crystal & space group & case & theory & remark & result & experiment \\
\hline
PdHgP$_4$ & No. 7 & - & DFT-PBEsol & - & mean atomic volume 18.1 Å3/atom & - \\
TiCu & No. 187 & -2.4% biaxial strain parallel to (0001) & DFT-PBEsol & - & density of states within about 0.2 eV of the Fermi energy 0.940 states/eV per atom; average electron speed at the Fermi level 3.276 10⁵ m/s; average in-plane stress (σ$_{xx}$ + σ$_{yy}$)/2 (tensile > 0) -6.163 GPa & - \\
SrNiSnH & P4/nmm & - & PET-OMat-S (machine-learned potential) & - & mean atomic volume 19.9 Å3/atom & - \\
CaMgBiF & No. 129 & - & DFT-PBEsol & - & directionally averaged hole effective mass (harmonic mean) 0.367 mₑ; shear modulus (VRH average) 22.32 GPa; polycrystalline Young's modulus (Hill) 57.56 GPa; stiffness matrix element C11 85.45 GPa; stiffness matrix element C12 24.78 GPa & - \\
TiPtS4 & P2/m & - & PBE+D3(BJ) & doubtful: the gap is so narrow that the bands may be inverted & electron effective mass m* 0.38 mₑ & - \\
NbW$_2$ & No. 164 & - & revPBE & - & mean atomic volume 17.5 Å3/atom & - \\
Zn4Hg2SeSTe4 & C2 & - & PET-OMat-S (machine-learned potential) & - & ΔE$_f$ -0.39 eV atom⁻¹ & - \\
4H-silicon carbide & - & relaxed from P63mc polymorph 1 & DFT-HSE06 & - & theoretical band gap 3.17 eV & band gap = 3.26 eV (4H polytype) \\
Pb$_2$TeS & No. 123 & +5.4% shear deformation between [110] and [001] & mBJ & - & theoretical band gap 0.60 eV & - \\
NbRu$_3$Al$_2$ & No. 164 & - & PET-OMat-S (machine-learned potential) & - & shear modulus (VRH average) 103.0 GPa; polycrystalline Young's modulus (Hill) 266.4 GPa; stiffness matrix element C11 352.2 GPa; stiffness matrix element C12 147.1 GPa; stiffness matrix element C13 147.0 GPa; stiffness matrix element C33 349.7 GPa & - \\
Cd5HgSe6 & P-3m1 & - & DFT (LDA) & - & mean atomic volume 22.0 Å3/atom & - \\
BaSnTi$_2$O$_6$ & No. 38 & - & WC & doubtful: it includes the strain energy of another functional's geometry & ΔE$_f$ -2.77 eV atom⁻¹ & - \\
A15 Mo3Pt & Pm-3n & +1% biaxial strain in the (111) plane & DFT-PBE & doubtful: the average over energy may be far from the value at the Fermi level itself, and can even change the other way & density of states within about 0.2 eV of the Fermi energy 1.066 states/eV per atom & - \\
RuAuGe$_2$ & No. 31 & - & DFT-PBE & - & ΔE$_f$ -0.06 eV atom⁻¹ & - \\
GaSn$_{11}$ & No. 8 & -2.4% biaxial strain parallel to (001), zero out-of-plane strain & MACE-MPA-0 (machine-learned potential) & - & strain energy 11.77 meV per atom; average in-plane stress (σ$_{xx}$ + σ$_{yy}$)/2 (tensile > 0) -3.067 GPa & - \\
RhPb$_2$ & No. 140 & - & DFT-r2SCAN & - & density of states within about 0.2 eV of the Fermi energy 0.474 states/eV per atom & - \\